DFT results

- orthorhombic CsCuF₃ (space group Pbcn), compare: structure: DFT-PBEsol GGA-PBEsol atomic volume 18.24 Å^3/atom, energy of formation ΔE_f (GGA-PBEsol) -2.040 eV atom⁻¹, maximum local magnetic moment (PBEsol) 0.68 μB
- monoclinic La₂O(CN₂)₂ (space group Pm): DFT-r2SCAN net magnetization 0.00 μB per atom
- avogadrite (KBF₄) (space group Pnma): r²SCAN+rVV10 crystallographic density D_x 2.70 g/cc, energy relative to competing phases -287 meV atom⁻¹, cohesive energy 5.08 eV atom⁻¹; vs measured: density 2.5 g/cm³ (printed as relative density)
- tetragonal Ca₂SmPbN (space group P4/mmm): DFT-PBE crystallographic density D_x 6.28 g/cc, N(E_F) 0.05 per eV per atom
- K(NH3)BH4 (space group R3m): DFT-PBE net magnetization 0.00 μB per atom
- tetragonal Ti₄NiP (space group P4/mcc): DFT-r2SCAN net magnetization 0.00 μB per atom
- tavorite-type Fe(SO₄)(OH): r²SCAN+U+rVV10 theoretical band gap 2.78 eV
- cubic Fe₈B₁₂O₂₉ (space group P4̄3m): r²SCAN+U volume per atom 8.7 Å^3/atom
- hexagonal Mo₂Tc₃N₃ (space group P6̄m2): DFT-r2SCAN crystallographic density D_x 9.95 g/cc, cohesive energy 5.87 eV atom⁻¹, N(E_F) 0.52 per eV per atom
- orthorhombic Th₂ZrO₆ (space group Immm): DFT-r2SCAN enthalpy of formation -3.95 eV atom⁻¹
- rhombohedral ErOF (space group R3̄m): DFT-HSE06 (remark: 4f levels left out) theoretical band gap 6.91 eV
- hexagonal GdYPb (space group P6₃/mmc): DFT-r2SCAN largest local moment 7.80 μB, saturation magnetization 1.21 T, magnitude of the spin polarization at the Fermi level 71 %, energetic preference for ferromagnetism over the lowest-lying alternative ordering 81 meV per magnetic atom
- orthorhombic CsMn₄AsTe₃ (space group Cmcm): r²SCAN+rVV10 crystallographic density D_x 4.54 g/cc, cohesive energy 3.48 eV atom⁻¹
- rhombohedral CsSnCl₃ (space group R3m): G₀W₀@r²SCAN, before the exciton theoretical G0W0 band gap without excitonic effects 2.47 eV
- tetragonal MgPt₂O₄ (space group I4₁): DFT-r2SCAN net magnetization 0.00 μB per atom
- Ti2ON (space group I41/amd): DFT-r2SCAN crystallographic density D_x 5.42 g/cc, energy relative to competing phases 103 meV atom⁻¹, cohesive energy 6.52 eV atom⁻¹, N(E_F) 0.63 per eV per atom
- trigonal MnCr₂O₈ (space group P3̄): r²SCAN+rVV10 (remark: the magnetic order is undecided) net magnetization 0.27 μB per atom
- cubic Sr₂HgGe (space group Fm3̄m): DFT-r2SCAN enthalpy of formation -0.65 eV atom⁻¹
- rhombohedral Na₂CuIr₂S₅ (space group R3m): DFT-r2SCAN enthalpy of formation -0.65 eV atom⁻¹
- rock-salt ThAs: r²SCAN+rVV10 bulk modulus B 109 GPa; vs measured: bulk modulus 118 GPa (high-pressure X-ray diffraction)
- TlWCl6 (space group P42/mmc): r²SCAN+U+rVV10 enthalpy of formation -1.03 eV atom⁻¹
- monoclinic GdBO₃ (space group P2₁/c): DFT-r2SCAN volume per atom 11.9 Å^3/atom; vs measured: GdBO3 (P63/mmc): volume 12.60 Å³/atom (diffraction)
- tetragonal Li₂Mn₂OSe₂ (space group I4/mmm): DFT-r2SCAN volume per atom 16.3 Å^3/atom
- hexagonal Ca₂NpN₂ (space group P6₃/mmc): DFT-r2SCAN (remark: the magnetic order is undecided) largest local moment 2.95 μB, saturation magnetization 0.42 T, magnitude of the spin polarization at the Fermi level 52 %, energetic preference for ferromagnetism over the lowest-lying alternative ordering 0.0 meV per magnetic atom
- orthorhombic LaPS (space group Pnma): DFT-HSE06 theoretical band gap 0.76 eV
- α-Zr(HPO3)2 (space group P-3): DFT-r2SCAN volume per atom 13.1 Å^3/atom; vs measured: Zr(HPO3)2 (P-3m1): volume 12.89 Å³/atom (diffraction)
- YAB (YAl₃(BO₃)₄): DD-r²SCANH with spin-orbit coupling theoretical band gap 9.32 eV; vs measured: optical gap 7.29 eV (vacuum-ultraviolet transmission cutoff)
- rhombohedral Yb₂Pt₂Br (space group R3̄m): DFT-r2SCAN enthalpy of formation -1.30 eV atom⁻¹
- Sr2Pd8Al9 (space group R-3m): DFT-PBE volume per atom 17.4 Å^3/atom
- orthorhombic Fe₂Pd₃Pt₃ (space group Pmmm): DFT-r2SCAN theoretical band gap 0.00 eV
- triclinic YWO₄ (space group P1̄): r²SCANh net magnetization 0.00 μB per atom
- hexagonal CoNiSn (space group P6₃/mmc): DFT-r2SCAN crystallographic density D_x 9.52 g/cc, energy relative to competing phases 279 meV atom⁻¹, cohesive energy 4.07 eV atom⁻¹, N(E_F) 0.63 per eV per atom